DFT results

* TiCs₂Te₃ in C2/m: HSE06 calculated Eg^dir 1.44 eV
* Li₅GeS₂ in P3̄m1: HSE06 calculated Eg^dir 1.72 eV, calculated SOC-corrected band gap 1.39 eV
* NaB₉As₂P₈ in C222: HSE06 calculated Eg^dir 1.74 eV
* Sn₄MoBa₁₂P₁₁ in P1: r2SCANh calculated Eg^dir 0.93 eV, volumetric mass density 4.74 g/cm3, energy relative to competing phases 152 meV atom⁻¹
* V₃CuPb₄O₁₂ in P3̄: HSE06 calculated Eg^dir 2.72 eV, volumetric mass density 6.31 g/cm3, energy relative to competing phases 28 meV atom⁻¹
* W₂Co₂Rb₄N₇ in P1̄: HSE06 calculated Eg^dir 1.81 eV
* Al₆Ba₄O₁₂Te in I4̄3m: HSE06 calculated Eg^dir 3.73 eV
* WO₃ in P31m: HSE06 calculated Eg^dir 4.43 eV, volumetric mass density 6.40 g/cm3, energy relative to competing phases 10 meV atom⁻¹; vs expt.: WO3 (P21/c): smallest direct gap 3.5 eV (direct optical gap, photoelectrochemical), density 7.16 g/cm³ (specific gravity)
* V₄Sr₇KO₁₆TeI in P1: HSEsol calculated Eg^dir 2.90 eV, volumetric mass density 4.16 g/cm3, energy relative to competing phases 65 meV atom⁻¹
* AgCd2InS4 in Pmn21: r2SCAN+rVV10 calculated Eg^dir 1.22 eV
* KSr₄GdYAlB₆O₁₈ in P1: HSE06 calculated Eg^dir 6.74 eV
* Nb₄Cd₃HgO₁₄ in C2: HSE06 calculated Eg^dir 3.78 eV
* HfCa₃Si₂O₉ in P2₁/c: HSE06 calculated Eg^dir 6.57 eV
* AlBe₃CuO₅ in R3m: r²SCAN calculated Eg^dir 2.69 eV
* YLuCl₆ in R3̄: HSE06 calculated Eg^dir 6.26 eV
* Nb₂BaO₆ in P3̄: HSE06 calculated Eg^dir 5.62 eV, calculated SOC-corrected band gap 5.41 eV, volumetric mass density 4.95 g/cm3, energy relative to competing phases -66 meV atom⁻¹; vs expt.: Nb2BaO6 (phase not stated): density 5.44 g/cm³; Nb2BaO6 (C2221): band gap 3.84 eV (powder, diffuse reflectance)